formula  space group  expt.  theory  result
La₂CdAs₄  #6  -  r2SCAN  calculated density 6.38 g/cc; formation energy with respect to competing phases 32 meV per atom; E_coh 4.00 eV per atom; electronic DOS g(EF) 0.11 per eV per atom
Co₂₄OsPt₂₃  #65  -  r2SCAN  calculated density 15.77 g/cc; formation energy with respect to competing phases 26 meV per atom; E_coh 5.36 eV per atom; electronic DOS g(EF) 0.64 per eV per atom
TmCuO2  P2/c  -  r2SCAN  calculated density 7.98 g/cc; formation energy with respect to competing phases 48 meV per atom
Pb₁₄GdAgS₁₆  #166  -  r2SCAN+rVV10  calculated density 7.40 g/cc; formation energy with respect to competing phases 13 meV per atom; E_coh 3.88 eV per atom
cubic CuFe₂O₄  -  density 5.42 g/cm³ (cubic spinel, 298 K, X-ray density)  r2SCAN  calculated density 5.42 g/cc; formation energy with respect to competing phases 115 meV per atom; E_coh 4.82 eV per atom
NaTaSe2  P63/mmc  -  r2SCAN+rVV10  calculated density 7.55 g/cc; E_coh 4.83 eV per atom
Mn₂Pd₇I  #139  -  r2SCAN  calculated density 9.45 g/cc; formation energy with respect to competing phases 37 meV per atom; E_coh 3.96 eV per atom; electronic DOS g(EF) 0.78 per eV per atom
leiteite ZnAs₂O₄  -  density 4.62 g/cm³ (leiteite, single crystal)  r2SCAN  calculated density 4.53 g/cc; formation energy with respect to competing phases -7 meV per atom; E_coh 4.06 eV per atom
Y₂CO  #141  -  r2SCAN  calculated density 5.61 g/cc; formation energy with respect to competing phases -55 meV per atom; electronic DOS g(EF) 0.03 per eV per atom
Na₆BiS₂  #164  -  r2SCAN+rVV10  calculated density 2.92 g/cc; formation energy with respect to competing phases 83 meV per atom; E_coh 2.64 eV per atom; electronic DOS g(EF) 0.20 per eV per atom
Zr₃AlN  #221  -  r2SCAN  calculated density 5.91 g/cc; E_coh 6.05 eV per atom; electronic DOS g(EF) 0.658 per eV per atom
Ag₂CdSnSe₄  #6  Ag2CdSnSe4 (orthorhombic, Cmc21): density 5.821 g/cm³ (calculated from X-ray cell)  r2SCAN+rVV10  calculated density 5.72 g/cc; formation energy with respect to competing phases 65 meV per atom; E_coh 3.07 eV per atom; electronic DOS g(EF) 0.05 per eV per atom
Cs₂Pt₄Ge₃Si  #38  -  r2SCAN  calculated density 8.21 g/cc; formation energy with respect to competing phases 23 meV per atom; E_coh 4.57 eV per atom; electronic DOS g(EF) 0.24 per eV per atom
BaSrCoUO6  P21  -  r2SCAN+U  calculated density 7.15 g/cc; formation energy with respect to competing phases 16 meV per atom
MoTc₂Si  #86  -  r2SCAN  calculated density 9.34 g/cc; formation energy with respect to competing phases 66 meV per atom; E_coh 5.96 eV per atom; electronic DOS g(EF) 0.68 per eV per atom
Th8Co5Si9  Amm2  -  r2SCAN  calculated density 8.58 g/cc; E_coh 5.77 eV per atom; electronic DOS g(EF) 0.658 per eV per atom
Mg₃Mn₂O₆  #12  -  r2SCAN+U  calculated density 4.06 g/cc; formation energy with respect to competing phases 28 meV per atom
NiTiO₃  #12  NiTiO3 (R-3): density 5.08 g/cm³  r2SCAN  calculated density 4.61 g/cc; formation energy with respect to competing phases 90 meV per atom; E_coh 5.96 eV per atom
MgZrRh2  P63/mmc  -  r2SCAN  calculated density 7.81 g/cc; formation energy with respect to competing phases 254 meV per atom; E_coh 5.17 eV per atom; electronic DOS g(EF) 0.60 per eV per atom
Zr₄Cu₂Si₅S₃  #99  -  r2SCAN+rVV10  calculated density 5.37 g/cc; formation energy with respect to competing phases 110 meV per atom; E_coh 5.65 eV per atom; electronic DOS g(EF) 0.20 per eV per atom
K15In7Ir8O30  Cm  -  r2SCAN  calculated density 6.84 g/cc; formation energy with respect to competing phases 78 meV per atom; E_coh 4.25 eV per atom
Ca₂CdS₃  #164  -  r2SCAN+rVV10  calculated density 3.66 g/cc; formation energy with respect to competing phases 29 meV per atom; E_coh 4.38 eV per atom
Ti9GeAs8  P-6m2  -  r2SCAN+rVV10  calculated density 5.81 g/cc; formation energy with respect to competing phases 24 meV per atom; E_coh 5.06 eV per atom; electronic DOS g(EF) 0.72 per eV per atom
As₂Te₂S  #166  -  rev-vdW-DF2  calculated density 5.66 g/cc; formation energy with respect to competing phases -3 meV per atom
Na₂Ti₁₅N₁₈  #162  -  r2SCAN  calculated density 4.65 g/cc; formation energy with respect to competing phases 33 meV per atom; E_coh 6.26 eV per atom; electronic DOS g(EF) 0.31 per eV per atom
Zr₃Al₂N₂  #166  -  r2SCAN  calculated density 5.43 g/cc; E_coh 5.99 eV per atom; electronic DOS g(EF) 0.606 per eV per atom
MnP-type PtGe  -  -  r2SCAN  calculated density 13.54 g/cc; formation energy with respect to competing phases -32 meV per atom; E_coh 5.25 eV per atom; electronic DOS g(EF) 0.24 per eV per atom
Zr₅Pb₂B₈  #166  -  r2SCAN  calculated density 7.87 g/cc; formation energy with respect to competing phases 50 meV per atom; E_coh 6.42 eV per atom; electronic DOS g(EF) 0.28 per eV per atom
Si36B2C33O  P31m  -  r2SCAN  calculated density 3.18 g/cc; formation energy with respect to competing phases 46 meV per atom; E_coh 6.33 eV per atom
BaGd2O4  Pnma  -  r2SCAN  calculated density 7.57 g/cc; formation energy with respect to competing phases -32 meV per atom; E_coh 6.54 eV per atom
MgCuP  #216  -  r2SCAN+rVV10  calculated density 4.10 g/cc; formation energy with respect to competing phases 69 meV per atom; E_coh 3.62 eV per atom
MgS  #75  MgS (Fm-3m): cohesive energy 4.04 eV per atom (with the zero-point energy taken out); MgS (cubic, Fm-3m): density 2.68 g/cm³ (298 K)  r2SCAN  calculated density 2.58 g/cc; formation energy with respect to competing phases 41 meV per atom; E_coh 3.97 eV per atom